Computed values

rhombohedral Pb$_2$SeBr$_2$ [No. 166], -3.6% uniaxial deformation along [1$\bar{1}$00] by HSE06 -> theoretical min. direct gap 2.018 eV
tetragonal MgNi$_6$Ga [No. 123] by PBEsol+DMFT -> max. long-lived d moment (PM state) 0.229 μB, maximum instantaneous local moment of a d shell 1.014 μB, quasiparticle mass enhancement 1.857
orthorhombic TaVAl$_6$ [No. 65], +1% biaxial strain parallel to (010) by PBEsol -> volume per atom 15.4 Å³ per atom
cubic Cs$_2$AgRhF$_6$ [No. 225] by LDA+U (remark: without LO-TO splitting) -> highest-frequency Γ mode without LO–TO splitting 512 cm⁻¹
tetragonal YIn$_2$AlN$_4$ [No. 139], constrained to the ScIn$_2$AlN$_4$ lattice by MS-PBEl -> theoretical energy band gap 0.88 eV
trigonal LaInGeN$_2$O$_2$ [No. 156] by HSE06 -> m$_e$* 0.34 m_e
trigonal Fe$_3$Al$_2$Si [No. 164] by SevenNet-l3i5 (machine-learned potential) -> volume per atom 11.2 Å³ per atom
tetragonal GeSi$_7$ [No. 115] by r²SCAN -> volume per atom 20.4 Å³ per atom
hexagonal Sc$_5$Ge$_3$ [No. 193], +2.4% uniaxial deformation along [1$\bar{1}$00] by PET-OMAD-S (machine-learned potential) -> volume per atom 19.8 Å³ per atom
CsCrTe2 [R3m] by PBEsol -> m$_e$* 0.33 m_e
trigonal La$_2$Pd$_6$In [No. 164] by LDA+U (remark: doubtful) -> electronic density of states near the Fermi level (within about 0.2 eV) 0.328 states/eV per atom
C20H16Br2 [P-1] by HISS -> theoretical min. direct gap 4.648 eV, orientationally averaged effective hole mass (harmonic average) 5.791 m_e
tetragonal PdPt$_4$Ni$_3$ [No. 139], +1.5% biaxial strain parallel to (110) by r²SCAN (remark: doubtful) -> volume per atom 13.9 Å³ per atom
Re₂SSeTe₂ [P3m1, #156] by rev-vdW-DF2 -> volume per atom 21.8 Å³ per atom
Ti6C3N2 [C2/m] by HSE06 -> theoretical energy band gap 0.00 eV
tetragonal La$_2$TiN$_2$S$_2$ [No. 139] by PBEsol -> volume per atom 17.0 Å³ per atom
tetragonal AgIn$_3$N$_2$Se$_2$ [No. 115] by r²SCAN -> theoretical density 6.318 g cm⁻³, ⟨d$_{NN}$⟩ 2.352 Å, unit-cell edge length a 3.811 Å, lattice constant c 11.55 Å, avg. NN distance at the N site (4 neighbors) 2.212 Å
orthorhombic In$_7$N$_3$As$_3$Sb [No. 44] by LDA -> electronic density of states near the Fermi level (within about 0.4 eV) 0.157 states/eV per atom
monoclinic C$_4$H$_4$N$_8$O$_2$ [No. 14] by HSE06+D3(BJ) -> volume per atom 10.2 Å³ per atom [experiment: volume 10.03 Å³/atom (153 K, diffraction)]
orthorhombic Fe$_6$GaAl$_5$ [No. 65], AFM, alternating (001) planes by BEEF-vdW -> electronic density of states near the Fermi level (within about 0.4 eV) 1.218 states/eV per atom, highest spin moment of any atom 0.960 μB, total energy with respect to the ferromagnetically initialised solution 22.55 meV per Fe atom
monoclinic C$_6$H$_8$N$_2$O$_2$ [No. 14], under 1.5 GPa by rVV10 -> lowest zone-center optical phonon frequency (negative if imaginary) 53.69 cm⁻¹
La2Te2S [R-3m] by r²SCAN+D4 -> m$_e$* 0.61 m_e
orthorhombic Al$_3$BP$_3$Sb [No. 38] by MACE-MPA-0 (machine-learned potential) -> compression modulus 90 GPa
orthorhombic RhAlCu$_2$ [No. 25] by WC -> volume per atom 12.8 Å³ per atom
triclinic C$_6$H$_8$O$_4$ [No. 1], under 4 GPa by r²SCAN+rVV10 -> theoretical min. direct gap 3.573 eV
rhombohedral Ag$_6$AsPS$_6$ [No. 146] by PET-MAD-S 1.6 (machine-learned potential) -> volume per atom 21.5 Å³ per atom
2H-SnS$_2$, sheared by +1.2% between the [1$\bar{1}$00] and [11$\bar{2}$0] axes by HSE06+D3 -> theoretical min. direct gap 2.817 eV, strain-induced change in total energy 0.538 meV/atom, τ$_{shear}$ 0.586 GPa [experiment: unstrained SnS2 (P-3m1): smallest direct gap 2.88 eV (optical measurement)]
monoclinic CaGe$_3$Te$_4$ [No. 6] by PBEsol (remark: without LO-TO splitting) -> highest-frequency Γ mode without LO–TO splitting 188 cm⁻¹
tetragonal Au$_4$Zn$_4$Ge [No. 139] by MACE-MPA-0 (machine-learned potential) -> compression modulus 97 GPa
tetragonal CaLaMn$_4$As$_4$ [No. 123] by r²SCAN -> electronic density of states near the Fermi level (within about 0.2 eV) 0.653 states/eV per atom, spin polarisation of the electronic states near the Fermi level -34.71 %, highest spin moment of any atom 3.848 μB
tetragonal BaLaFeRuO$_6$ [No. 82] by MACE-MPA-0 (machine-learned potential) (remark: without LO-TO splitting) -> highest-frequency Γ mode without LO–TO splitting 611 cm⁻¹
Mn4GaSi3 [R3] by SevenNet-l3i5 (machine-learned potential) -> heat of formation -0.35 eV/atom